DFT results

ScIrSi3 [No. 107] by OFR2 → heat of formation -0.61 eV/atom
CaBeF4 [No. 88] by r2SCAN meta-GGA (remark: without LO-TO splitting) → maximum zone-center phonon frequency (no LO-TO splitting) 790 1/cm
KBaBi [No. 216] by HSE06 hybrid DFT → calculated minimum vertical band gap 1.749 eV
CuO [F-43m], -1.2% uniaxial strain along [110] by HISS (remark: doubtful: the cells may differ in a second way, such as a distortion that only some of them made, so their differences needn't come from the stated change) → average volume per atom 11.7 Å^3/atom [measured: unstrained CuO (C2/c): volume 10.13 Å³/atom (diffraction)]